{"formula": "monoclinic lithium trihydrogen selenite", "sg": "#7", "xc": "DFT-r2SCAN", "volume [Å³ per atom]": 11, "observed": "volume 10.77 Å³/atom (diffraction)"}
{"formula": "orthorhombic KAs", "sg": "#19", "xc": "DFT-HSE06", "electronic permittivity": 6.23, "refractive index": 2.50, "birefringence": 0.673, "reflectance below the gap": 0.183, "electronic polarisability [Å³ per formula unit]": 9.25}
{"formula": "orthorhombic ordered BaSe₀.₂₅S₀.₇₅", "sg": "#65", "xc": "r²SCAN and r²SCAN+rVV10", "static permittivity": 13}
{"formula": "tetragonal AgMg₂GaS₄", "sg": "#121", "case": "T/K = 300", "xc": "DFT-r2SCAN", "cubic forces at classical thermal displacements percent of harmonic": 21, "four phonon percent of heat carrying phonons scattering": 20, "tunnelling percent of conductivity": 5}